crystal, symmetry, case, method, volume [Å³ per atom], experiment
LiH3O2, #12, -, rVV10, 8, volume 7.59 Å³/atom (diffraction)
BaNiLiGa, #160, -, HSE06, 23, -
Pt5Au, #189, -, PET-OMat-S (machine-learned potential), 16, -
Al6P3As2Sb, #25, -, PET-MAD-S 1.6 (machine-learned potential), 23, -
BaNi3Li2, P6/mmm, -, HSE12s, 16, -
RbBa2TlI6, #146, -, r2SCAN, 54, -
CaLaPd6Au4, #71, -, PBEsol, 19, -
Cd3Zn3S2Te4, #156, -, MACE-MPA-0 (machine-learned potential), 30, -
Ag2ScInS4, #82, -, vdW-DF-C09, 24, -
PbGeSe2, #129, -, HSEsol, 25, -
ordered Ta0.5Nb0.5N, #189, -, PET-OMAD-S (machine-learned potential), 11, -
vanadium aluminium carbide, #166, -, rVV10, 12, -
SnIn2S2Te2, #160, -, optB88-vdW, 28, -
Lu3ScB8, #191, -1% (11-20) biaxial strain, PBEsol, 10, -
CdO, F-43m, at 9 GPa, r2SCAN, 15, CdO (Fm-3m) at ambient pressure: volume 12.94 Å³/atom (diffraction)
AlB2-type chromium diboride, -, -, SOGGA, 7, volume 7.82 Å³/atom (diffraction)